Simulation summary

Calculations on RbO3Br in R3m (on the lattice of CsO3Br) with GW (G₀W₀@PBE) yield a theoretical band gap of 6.74 eV.
Calculations on B4 Ca1 Li8 O12 Sr1 in P2/m with HSE06@PBE (remark: doubtful: the step to a band edge, which was taken from another method's bands, may not hold here) yield a theoretical band gap of 6.25 eV.
With DFT (r2SCAN), we obtain for Hf2 N5 Ti3 in R-3m ((0001) plane strained biaxially by +2%, remaining dimensions unchanged) a theoretical band gap of 0.00 eV.
Calculations on La2 Mg1 O4 in I4/mmm (uniaxial strain ∥ [110]: +2.4%) with hybrid DFT (HSE06) yield a theoretical band gap of 3.95 eV.
Calculations on GaAlN2 in P3m1 (P3m1 order with 33% unlike pairs) with HSE06@PBE yield a theoretical band gap of 4.07 eV.
With DFT (PBEsol), we obtain for Ag3 Br1 F5 Li3 in P3m1 a theoretical band gap of 0.00 eV.
With DFT (PBEsol), we obtain for Cr1 Mn1 O4 in Cmmm a theoretical band gap of 0.00 eV.
With GW (G₀W₀@PBE), we obtain for PbBr2 in Cmce (-1% biaxial strain in the (001) plane) a theoretical band gap of 3.74 eV. In the lab, unstrained PbBr2 (Pnma) shows a band gap of 4.1 eV (8 K, two-photon excitation spectroscopy).
Calculations on Rb2PbCdCl6 in P4/mmm (at 4.5 GPa) with HSE06@PBE yield a theoretical band gap of 1.32 eV.
With rev-vdW-DF2, we obtain for I1 Nb1 P1 in P-6m2 a theoretical band gap of 0.00 eV.
Calculations on Zr2TiSiO8 in I-4m2 with B3LYP yield a theoretical band gap of 5.45 eV.
With DFT (LDA), we obtain for Ga3P2Sb in P2/m (on the lattice of Ga3As2Sb) a theoretical band gap of 0.00 eV. As measured, Ga3P2Sb (alloy, F-43m) has a band gap of 1.7 eV (film, spectroscopic ellipsometry).